Formula; Symmetry; Case; Theory; Average volume per atom [Å^3/atom]; expt.
orthorhombic ZnAlVO₅; Pnnm; -; r2SCAN; 12.3; -
tetragonal spinel CuMn₂O₄; -; -; r2SCAN; 10.2; CuMn2O4 (Fd-3m): volume = 10.25 Å³/atom (diffraction)
In3Te2; P-3m1; no spin; r2SCAN+rVV10; 31.9; -
monoclinic BeV₂Si₂₁O₄₈; C2; -; r2SCAN+rVV10; 12.4; -